Simulation summary

According to DFT-PBE, a sheet of TaS2 (+1% biaxial strain in its plane) (remark: without LO-TO splitting) has a highest zone-center phonon frequency of 382 cm⁻¹. According to GFN1-xTB (tight binding), Ga6NP5 in No. 21 has a shear modulus (Hill average) of 39.21 GPa, a Young's modulus (Hill average) of 99.31 GPa, a Poisson's ratio (Hill average) of 0.266, a Vickers hardness (empirical estimate) of 5.920 GPa, a longitudinal speed of sound in a polycrystal of 5.619 km/s and a transverse speed of sound in a polycrystal of 3.171 km/s. According to DFT-r2SCAN, ordered Mg0.75Zn0.25O in No. 123 has a volume of 9.4 Å³ per atom. According to DFT-PBEsol, MnIrSi in No. 62 has a density of 11.27 g/cm³, a mean distance to the nearest neighbour of 2.415 Å, a lattice constant a of 5.898 Å, a lattice constant b of 3.827 Å, a lattice constant c of 7.188 Å and a mean distance from the Ir site to its 4 nearest neighbours of 2.375 Å. In the lab, PbTe (Fm-3m) at ambient pressure shows a volume of 33.36 Å³/atom (120 K, diffraction). At the DFT-PBE level, PbTe in No. 225 (under an applied pressure of 4 GPa) shows a volume of 32.3 Å³ per atom. At the MACE-MPA-0 (machine-learned potential) level, ordered NiGe0.25Si0.75 in No. 146 (ε_biax = -0.5% in the (11-20) plane) shows a volume of 11.6 Å³ per atom. At the DFT (LDA) level, ordered Sn1.5Si0.5C in No. 156 shows a volume of 17.8 Å³ per atom. According to DFT-PBEsol, Lu2GaAlO6 in Cm has a mean electron effective mass of 0.35 electron masses. In experiments on Se (P3121), the band gap is 1.79 eV (hexagonal (grey, metallic), 300 K). According to DFT-HSE06, Se in No. 152 has a calculated band gap of 1.10 eV. At the PBE+D3(BJ) level, ordered TiS1.75Te0.25 in No. 6 (ε_biax = +1% in the (001) plane) shows an energy relative to the unstrained cell of 1.689 meV/atom and a mean in-plane stress, positive in tension of 1.524 GPa. At the DFT-PBEsol level, Na2Cd3S4 in P-43m shows a lowest optical phonon at the zone centre (negative if imaginary) of 54.98 cm⁻¹ and a mean electronic relative permittivity of 5.364. In the lab, HfO2 (phase not stated) shows a band gap of 5.8 eV. According to DFT-r2SCAN, tetragonal HfO2 has a calculated band gap of 5.29 eV. At the GFN1-xTB (tight binding) level, Mo3ReS5Se3 in No. 156 (+2.4% [11-20] uniaxial strain) (remark: doubtful: it relaxed to a cell whose proportions differ from the given one's by over 8%) shows a volume of 18.7 Å³ per atom. According to rev-vdW-DF2, ZrSi7C4Ge4 in No. 156 has a density of 4.277 g/cm³, a mean distance to the nearest neighbour of 2.140 Å, a lattice constant a of 3.050 Å, a lattice constant c of 30.18 Å and a mean distance from the Zr site to its 10 nearest neighbours of 2.963 Å. According to PET-MAD-S 1.6 (machine-learned potential), YInGa2N4 in Pmmm (at 15 GPa) has a volume of 11.0 Å³ per atom. According to rVV10, MoReS4 in No. 164 has a density of states within about 0.4 eV of the Fermi level of 0.450 states/eV per atom. According to WC, alpha-CsSO2F (-3% biaxial strain parallel to (001), zero out-of-plane strain) has a hole mass (harmonic mean over directions) of 7.001 m_e. Experiment gives PtIn2 (Fm-3m) a volume of 21.37 Å³/atom (diffraction). At the DFT-PBE level, fluorite-type PtIn2 shows a volume of 22.5 Å³ per atom. At the DFT-r2SCAN level, ScSbCo2O6 in R3 shows a largest spin moment on one atom of 2.650 μB. At the PBE+D3(BJ) level, Lu2PCl2Br in P2/m shows a density of 4.865 g/cm³, a mean distance to the nearest neighbour of 2.583 Å, a lattice constant a of 6.040 Å, a lattice constant b of 4.373 Å, a lattice constant c of 13.76 Å and a β of the conventional cell of 92.93 °. In experiments on In0.5Al0.5P (alloy, F-43m), the smallest direct gap is 2.69 eV (film, 5 K). At the DFT-PBE level, ordered In0.5Al0.5P in No. 156 (at the lattice parameters of InGaP2) shows a calculated band gap of 1.16 eV. According to DFT-r2SCAN, VMoN2 in No. 164 ([0001] axis strained by +3%, remaining dimensions unchanged) has a density of states within about 0.2 eV of the Fermi level of 0.502 states/eV per atom, a mean Fermi velocity of 4.813 10⁵ m/s, an energy relative to the unstrained cell of 20.37 meV/atom and a uniaxial stress, positive in tension of 23.14 GPa. At the CHGNet 0.3.0 (machine-learned potential) level, ordered Hf0.5Ti0.5O2 in No. 31 ([010] axis strained by +3%, remaining dimensions unchanged) shows an energy relative to the unstrained cell of 1.647 meV/atom and a uniaxial stress, positive in tension of 0.936 GPa. According to DFT-PBE, an atomically thin sheet of BP has an electron affinity of 4.22 eV. According to DFT (LDA), ScTaO4 in No. 115 has a calculated smallest direct gap of 2.887 eV. According to DFT-PBE, PbZn4Se3Te2 in No. 160 has a calculated band gap of 0.00 eV. At the r2SCAN+rVV10 level, ordered Al0.6In0.2Ga0.2N in No. 160 (remark: doubtful) shows a hole mass (harmonic mean over directions) of 1.312 m_e. At the PET-OMat-S (machine-learned potential) level, Mg3PAs in No. 25 (remark: without LO-TO splitting) shows a highest zone-center phonon frequency of 354 cm⁻¹. At the DFT-PBEsol level, HfN in P63/mmc (remark: doubtful) shows a mean Fermi velocity of 5.122 10⁵ m/s. According to revPBE, L21 FeCo2In has a net magnetic moment of 1.33 μB per atom. According to WC, PtNiGe in No. 6 (remark: doubtful: it includes the strain energy of another functional's geometry) has a formation energy of -0.29 eV per atom. At the GLLB-SC level, Ge2HfSiN4O2 in No. 1 (+2% [010] uniaxial strain) shows a hole mass (harmonic mean over directions) of 2.902 m_e.